First-principles data

Li3SbO4 [Pmn21]; PET-OMAD-S (machine-learned potential); volume 11.4 Å³/atom; vs experiment: Li3SbO4 (P2/c): volume = 9.49 Å³/atom (293 K, diffraction)
zinc-blende ZnTe, +2.4% biaxial strain in the (001) plane; bond-order (force field); volume 27.9 Å³/atom; vs experiment: unstrained ZnTe (F-43m): volume = 28.22 Å³/atom (diffraction)